ClI2Rh [C2/m]
functional: r2SCAN+rVV10
computed energy gap: 1.03 eV

F24Ge2Sn4Ti3 [C2]
functional: HSE06 hybrid DFT
computed energy gap: 4.06 eV

BiBrS [Pnma]
functional: HSE06 hybrid DFT
computed energy gap: 2.37 eV
lab value: band gap = 1.88 eV (SbSI type)

C4H7N5 [Cm]
functional: HSE06+D3
computed energy gap: 4.66 eV

NaCa4Ta3S12 [P21/c]
functional: HSE06 hybrid DFT
computed energy gap: 3.46 eV

lutetium titanium niobium oxide (LuTiNbO6) [P3]
functional: HSE06 hybrid DFT
computed energy gap: 5.06 eV

lithium zinc silicide (Li2ZnSi3) [P3m1]
functional: r2SCAN meta-GGA
computed energy gap: 0.00 eV

BiIS [P3m1]
functional: r2SCAN+rVV10
computed energy gap: 2.14 eV
lab value: BiIS (Pnma): band gap = 1.5 eV (powder, room-temperature diffuse reflectance)

lead lanthanum sulfide (PbLa2S4) [P-4]
functional: HSE06 with spin-orbit coupling
computed energy gap: 2.04 eV

cesium silver iridium fluoride (Cs2AgIrF6) [Fm-3m]
functional: HSE06 hybrid DFT
computed energy gap: 3.65 eV

radium strontium hafnium oxide (Ra2SrHf3O9) [Fmmm]
functional: r2SCAN meta-GGA
computed energy gap: 4.25 eV

praseodymium scandium rhodium oxide (Pr2ScRhO6) [P21/c]
functional: HSE06 hybrid DFT
remark: 4f levels left out
computed energy gap: 3.61 eV